Calculated properties

1. Ti2CoNiSi2 (R3m): PET-OMat-S (machine-learned potential) (remark: without LO-TO splitting) ω_max(Γ) 320 cm^-1
2. TiVB6 (Cm): DFT-PBEsol (remark: without LO-TO splitting) ω_max(Γ) 854 cm^-1
3. CdIrNiGa (F-43m): DFT-PBEsol (remark: without LO-TO splitting) ω_max(Γ) 205 cm^-1
4. CaYPTe (R3m): DFT (LDA) (remark: without LO-TO splitting) ω_max(Γ) 262 cm^-1
5. AgCN (P6mm): PET-MAD-S 1.6+D3(BJ) (machine-learned potential) (remark: doubtful: it relaxed to a cell whose proportions differ from the given one's by over 8%; without LO-TO splitting) ω_max(Γ) 2247 cm^-1; vs expt.: AgCN (R3m): highest zone-centre phonon 2164 cm⁻¹ (powder, infrared spectroscopy)
6. C4H10Se (P21), P = 1 GPa: r2SCAN+D3(BJ) (remark: without LO-TO splitting) ω_max(Γ) 3136 cm^-1
7. LaAu4Ge3 (P4/mmm): DFT-PBEsol (remark: without LO-TO splitting) ω_max(Γ) 243 cm^-1
8. Nb3Fe2Au (P4/mmm): PET-OMat-S (machine-learned potential) (remark: without LO-TO splitting) ω_max(Γ) 229 cm^-1
9. CuInBr4 (I-4): PET-MAD-S 1.6 (machine-learned potential) (remark: without LO-TO splitting) ω_max(Γ) 221 cm^-1
10. H8As2ClF (F-43m): DFT-PBEsol (remark: without LO-TO splitting) ω_max(Γ) 2087 cm^-1
11. TiSnSe2Te2 (P2/m): r2SCAN+D3(BJ) (remark: without LO-TO splitting) ω_max(Γ) 261 cm^-1
12. TaMoRuIr5 (Pmm2): SevenNet-0 (machine-learned potential) (remark: without LO-TO splitting) ω_max(Γ) 179 cm^-1
13. Ga2Al4As5P (P3m1): PET-OMat-S (machine-learned potential) (remark: without LO-TO splitting) ω_max(Γ) 390 cm^-1
14. EuMg2AgSi (I4mm): SevenNet-0 (machine-learned potential) (remark: without LO-TO splitting) ω_max(Γ) 252 cm^-1
15. WNb2S6 (P-6m2): GFN1-xTB (tight binding) (remark: doubtful: it relaxed to a cell whose proportions differ from the given one's by over 8%; without LO-TO splitting) ω_max(Γ) 429 cm^-1
16. rubidium hexafluoroplatinate(IV) (P-3m1): DFT-PBEsol (remark: without LO-TO splitting) ω_max(Γ) 579 cm^-1